Simulation summary

formula  symmetry  system  theory  remark  result  experimental value
GaAl2N3  P-3m1  +3.6% biaxial strain in the (10-10) plane, other dimensions held  GW (G₀W₀@PBEsol)  -  calculated band gap 3.3 eV  GaAl2N3 (alloy, P63mc): band gap = 4.87 eV (film, optical transmittance and reflectance)
Ru2FeNiSi8  R3m  -  PBE  -  density 5.301 g/cm³; mean distance to the nearest neighbour 2.361 Å; lattice constant a 3.830 Å; lattice constant c 40.06 Å; mean distance from the Fe site to its 8 nearest neighbours 2.325 Å  -
cubic LuMgOsY  F-43m, #216  -  PBE  -  lowest optical phonon at the zone centre (negative if imaginary) 98.26 cm⁻¹  -
rhombohedral ordered SnS1.25Se0.75  R3m, #160  -  PBEsol  -  mean electron effective mass 0.33 m_e  -
rhombohedral As2Ga4PSb  R3m, #160  -  r2SCAN  doubtful: it includes the strain energy of another functional's geometry  formation energy -0.4 eV/atom  -
trigonal SSe5Zr3  P3m1, #156  -  PBEsol  doubtful: it includes the strain energy of another functional's geometry  formation energy -1.4 eV/atom  -
K2Te  P63/mmc  -  MACE-MPA-0 (machine-learned potential)  -  volume 38 Å³/atom  K2Te (Fm-3m): volume = 46.50 Å³/atom (diffraction)
bcc K  -  -  vdW-DF  -  density of states within about 0.2 eV of the Fermi level 0.665 states/eV per atom; mean Fermi velocity 8.956 10⁵ m/s; shear modulus (Hill average) 2.65 GPa; Young's modulus (Hill average) 7.02 GPa; elastic constant C11 8.50 GPa; elastic constant C12 5.72 GPa  shear modulus = 1.3 GPa (bcc), Young's modulus = 3.5 GPa (bcc, 83 K), C11 = 3.7 GPa (cubic, single crystal, 295 K), C12 = 3.15 GPa (bcc, single crystal, 295 K, adiabatic)
monoclinic Al8C3Sn3  C2/m, #12  at 7.5 GPa  PBEsol  -  volume 16 Å³/atom  -
Sc2MgCdGa2O8  Pm  -  PBEsol  -  formation energy -2.5 eV/atom  -
rhombohedral KSScTe  R3m, #160  -  GW (G₀W₀@PBEsol)  -  calculated smallest direct gap 2.683 eV  -
LaMnZn2  P4/mmm  no spin  PBE  -  volume 18 Å³/atom  -
trigonal CGe3  P3m1, #156  -  PET-OMat-S (machine-learned potential)  -  lowest optical phonon at the zone centre (negative if imaginary) 74.79 cm⁻¹  -
orthorhombic IrMoO5  Amm2, #38  -1.6% biaxial strain in the (001) plane  PBE  -  density of states within about 0.2 eV of the Fermi level 0.289 states/eV per atom; energy relative to the unstrained cell 12.16 meV/atom; mean in-plane stress, positive in tension -9.438 GPa  -
brookite (O2Ti)  -  -  PBEsol  without LO-TO splitting  highest zone-center phonon frequency 842 cm-1  O2Ti (rutile, P42/mnm): highest zone-centre phonon = 826 cm⁻¹ (single crystal, B2g mode)
trigonal C2Cs2Pt  P-3m1, #164  -  r2SCAN  -  lowest optical phonon at the zone centre (negative if imaginary) 26.81 cm⁻¹  -
BiGeSbSe4  -  two-dimensional crystal, -1.2% biaxial strain in its plane  PBEsol  -  energy relative to the unstrained cell 2.070 meV/atom; mean in-plane stress, positive in tension -1.417 N/m  -
trigonal S  P3_221, #154  -  HSE06@PBE  -  calculated smallest direct gap 3.292 eV  -
MgZn3O4  Cm  +3% uniaxial strain along [001]  HSE06+D3(BJ)  -  calculated smallest direct gap 2.876 eV  Mg0.25Zn0.75O (alloy, wurtzite, P63mc): band gap = 3.8 eV (film, 300 K, optical absorption)
monoclinic ordered InSe0.75S0.25  Cm, #8  -1.5% biaxial strain in the (100) plane  PBE+D3(BJ)  -  mean electron effective mass 0.10 m_e  -
cubic SiTi  Fm-3m, #225  -1% biaxial strain in the (001) plane  PBE  -  density 3.876 g/cm³; mean distance to the nearest neighbour 2.523 Å; shortest distance from Si to its first shell of neighbours 2.523 Å; longest distance from Si to its first shell of neighbours 2.557 Å; strain normal to the (001) plane 0.352 %  unstrained SiTi (Pnma): density = 4.21 g/cm³ (X-ray)
trigonal S4SnV  P-3m1, #164  -  optB86b-vdW  -  density of states within about 0.4 eV of the Fermi level 0.420 states/eV per atom; spin polarisation near the Fermi level -20.60 %; largest spin moment on one atom 0.574 μB  -
monoclinic ordered Cd0.5Zn0.5Cl2  C2/m, #12  +1.2% biaxial strain in the (100) plane  HSE06@PBE  -  calculated smallest direct gap 5.023 eV  -
orthorhombic HfN4TiZr2  Pmm2, #25  -2% biaxial strain in the (001) plane  PBE  -  density of states within about 0.2 eV of the Fermi level 0.258 states/eV per atom  -
wurtzite AlP  P6_3mc, #186  +2% biaxial strain in the (0001) plane  PBEsol  -  volume 21 Å³/atom  -
monoclinic Cl2La2P2Sr  Cc, #9  -  PBEsol  -  volume 26 Å³/atom  -
tetragonal CdGe2MgP4  I-4, #82  +2.4% biaxial strain in the (001) plane, other dimensions held  PBEsol  -  mean electron effective mass 0.10 m_e  -
monoclinic ordered WS0.75Se1.25  Cm, #8  Cm order with 45% unlike pairs  PBE+D3(BJ)  -  calculated band gap 0.8 eV  -
rhombohedral FeLaO3  R-3c, #167  at 6 GPa  PBE  doubtful  mean electron effective mass 1.64 m_e  -
Sb2Se2Te  R3m  -2% biaxial strain in the (0001) plane  PET-OMat-S+D3(BJ) (machine-learned potential)  without LO-TO splitting  highest zone-center phonon frequency 200 cm-1  -
monoclinic ordered Ge0.5Si0.5O2  Cm, #8  Cm order with 75% unlike pairs  HSE06  -  calculated band gap 6.0 eV  -
tetragonal Cl6Cs2PbSn  P4/mmm, #123  +2% biaxial strain in the (001) plane, other dimensions held  PBEsol  -  energy relative to the unstrained cell 4.519 meV/atom; mean in-plane stress, positive in tension 1.210 GPa  -